| compound | symmetry | case | measured | theory | remark | result |
|---|---|---|---|---|---|---|
| InAl4As2P3 | R3m | - | - | DFT-HSE06 | - | theoretical band gap 1.94 eV |
| IrGaS | Pmn2_1 | - | - | DFT-r2SCAN | - | volume 16.3 Å³/atom |
| In3B2As4Sb | R3m | - | - | PET-MAD-S 1.6 (machine-learned potential) | without LO-TO splitting | highest zone-center phonon frequency 648 cm-1 |
| Zn3CdSeS2Te | Cm | - | - | SOGGA | - | mean electron effective mass 0.11 m_e |
| MoSe3 | P6_322 | - | - | DFT (LDA) | - | density of states within about 0.2 eV of the Fermi level 0.753 states/eV per atom |
| monoclinic Ga2S3 | Cc | [010] axis strained by -1.5%, remaining dimensions unchanged | unstrained Ga2S3 (Cc): highest zone-centre phonon = 411 cm⁻¹ (powder, infrared spectroscopy) | DFT-HSE06 | without LO-TO splitting | highest zone-center phonon frequency 412 cm-1 |
| AlGe2Sb | I-42d | under biaxial strain of +0.8% in the (001) plane | - | HISS | - | theoretical band gap 1.01 eV |
| HgZnSi2Bi4 | I-4 | - | - | SevenNet-l3i5 (machine-learned potential) | - | lowest optical phonon at the zone centre (negative if imaginary) 21.73 cm⁻¹ |